First-principles data

V<sub>6</sub>CN<sub>2</sub> (P312) / GGA-PBEsol / D(E) averaged from about 0.2 eV below to about 0.2 eV above E<sub>F</sub> 0.508 states/eV per atom
P-AuBr, biaxial ε<sub>∥</sub> = +0.8%, (001) plane / PBE0@PBE / computed E<sub>g</sub> (direct) 3.197 eV
Mn<sub>3</sub>Cu<sub>3</sub>ZnAl<sub>5</sub> (P4mm), uniaxial strain ε = +1.6% along [100] / GGA-PBEsol / D(E) averaged from about 0.4 eV below to about 0.4 eV above E<sub>F</sub> 0.466 states/eV per atom / spin polarization near the Fermi level -23.93 % / maximum local spin moment 2.285 μB / total energy per atom referenced to zero strain 1.423 meV per atom / uniaxial tensile stress (negative in compression) 2.134 GPa
ZrGe<sub>3</sub>Si<sub>2</sub>N<sub>8</sub> (Pm) / GGA-PBE / density 4.444 g cm⁻³ / mean nearest-neighbour distance 1.805 Å / unit-cell parameter a 8.061 Å / cell parameter along the b axis 3.098 Å / cell parameter along the c axis 8.070 Å / conventional unit cell angle β 117.8 deg
Cr<sub>3</sub>Si (Fm-3m), biaxial ε<sub>∥</sub> = +2%, (110) plane / MS2 (remark: doubtful) / cell volume per atom 11.9 Å³ per atom; vs measured: unstrained Cr3Si (Pm-3n): volume = 11.81 Å³/atom (diffraction)
MnO2 (I41/amd) / GGA-PBEsol (remark: not the ground state) / maximum local spin moment 2.699 μB / relative energy E<sub>rel</sub> (reference: Fd-3m structure) 33.10 meV per atom; vs measured: MnO2 (P42/mnm): ordered moment = 2.34 μB (for Mn)
Sn3GeS4Se4 (P-3m1) / HSE06@PBE / computed E<sub>g</sub> (direct) 1.051 eV
HfWTiN<sub>3</sub> (Imm2) / PET-OMat-S (machine-learned potential) (remark: without LO-TO splitting) / highest phonon wavenumber at q = 0 (without LO–TO splitting) 625 cm^-1
α-Mg<sub>3</sub>Sb<sub>2</sub>, biaxial ε<sub>∥</sub> = -1%, (11-20) plane / r²SCAN / ε<sub>zz</sub> (z normal to the (11-20) plane) 0.788 %
HfSnO<sub>4</sub> (Cmmm) / GGA-PBEsol / cell volume per atom 12.3 Å³ per atom
delafossite LuAgO2 (R-3m), +0.5% uniaxial strain along [11-20] / PET-OMat-S (machine-learned potential) (remark: without LO-TO splitting) / highest phonon wavenumber at q = 0 (without LO–TO splitting) 598 cm^-1
Ti<sub>4</sub>N<sub>4</sub>SO (Cm), shear strain of +1.12% between the [001] and [010] directions / GGA-PBE / hole effective mass m<sub>h</sub>* harmonically averaged over directions 3.275 m0
wurtzite SiGe, biaxial ε<sub>∥</sub> = -2.4%, (0001) plane / HSE06@PBE / computed E<sub>g</sub> (direct) 1.544 eV
BaPb<sub>2</sub>Sn<sub>3</sub>O<sub>9</sub> (P4/mmm), uniaxial strain ε = +4.5% along [110] / GGA-PBEsol / mean transverse strain ε<sub>trans</sub> -1.086 %
As<sub>8</sub>Te<sub>9</sub> (R-3m) / PBE+D3(BJ) / density 6.536 g cm⁻³ / mean nearest-neighbour distance 2.829 Å / unit-cell parameter a 4.027 Å / cell parameter along the c axis 94.86 Å / mean first-shell distance ⟨R⟩ for the As site 2.858 Å
Re<sub>3</sub>B (Cmcm), uniaxial strain ∥ [100]: -1.5%, transverse dimensions constant / GGA-PBEsol / D(E) averaged from about 0.2 eV below to about 0.2 eV above E<sub>F</sub> 0.524 states/eV per atom / total energy per atom referenced to zero strain 5.682 meV per atom / uniaxial tensile stress (negative in compression) -10.05 GPa
GaSb (P4/mmm) / GGA-PBEsol / cell volume per atom 24.7 Å³ per atom
Ba<sub>3</sub>NiGaO<sub>6</sub> (R-3c) / r²SCAN / maximum local spin moment 1.020 μB
PtPdSi2 (Pmc21), +1.5% uniaxial strain along [010] / LAK / D(E) averaged from about 0.2 eV below to about 0.2 eV above E<sub>F</sub> 0.239 states/eV per atom
PbSiGe<sub>2</sub> (P-4m2) / PET-MAD-S 1.6 (machine-learned potential) / cell volume per atom 26.3 Å³ per atom
SnGe<sub>3</sub>O<sub>8</sub> (C2/m), biaxial ε<sub>∥</sub> = +0.5%, (001) plane / PBE0@PBE / computed bandgap 3.26 eV
VFe<sub>2</sub>Co (P4/mmm), uniaxial strain ε = -1.5% along [100] / rev-vdW-DF2 (remark: doubtful) / D(E) averaged from about 0.2 eV below to about 0.2 eV above E<sub>F</sub> 1.035 states/eV per atom / Fermi-surface average of v<sub>F</sub> 2.173 10⁵ m/s / spin polarization near the Fermi level -65.68 % / maximum local spin moment 1.691 μB
Zn<sub>5</sub>S<sub>4</sub>Te (R-3m) / GGA-PBEsol / cell volume per atom 17.1 Å³ per atom
CrFeHgZn (P4mm), under 2 GPa pressure / GGA-PBE (remark: not the ground state) / net spin moment 1.42 μB/atom